DFT results

Ga2InNAs2 (P3m1) by DFT (r2SCAN) (remark: doubtful: the result may have an error that comes from the set-up or the analysis) -> average first-shell bond length around the In site 2.472 angstrom
rorisite (CaFCl) (P4/nmm), (001)-plane biaxial strain: +2.4% by TPSS -> theoretical band gap 5.98 eV
magnesium niobium oxide Mg2Nb2O7 (C2/m) by MACE-MPA-0 (machine-learned potential) -> bulk modulus B_0 99 GPa
InCuGeS3 (Ama2) by hybrid DFT (HSE06) -> theoretical minimum direct band gap 1.613 eV
thallium ytterbium bromide TlYbBr3 (Pm-3m), lattice parameters set to CsYbBr3 values by hybrid DFT (HSE06) (remark: 4f levels left out) -> theoretical minimum direct band gap 4.757 eV, Voigt–Reuss–Hill shear modulus 10.39 GPa, VRH Young's modulus 26.58 GPa, elastic constant C11 46.49 GPa, elastic constant C12 6.87 GPa, elastic constant C44 6.54 GPa
C4H6I2N2Zn (Cmcm) by DFT-LDA -> mean atomic volume 15.5 Å³/atom; vs measured: volume = 17.37 Å³/atom (220 K, diffraction)
isoferroplatinum (FePt3), +1.6% uniaxial strain parallel to [111] by MEAM (force field) (remark: not the ground state) -> E_strained − E_unstrained 2.678 meV atom⁻¹, tension-positive uniaxial stress 3.757 GPa
ruthenium iridium oxide RuIr3O8 (Immm), -3% biaxial (100) strain at constant perpendicular cell length by DFT (r2SCAN) -> average nearest-neighbor distance ⟨d_NN⟩ 1.914 angstrom, min. Ir–1NN distance 1.915 angstrom, distance from Ir to its farthest first-shell neighbor 1.974 angstrom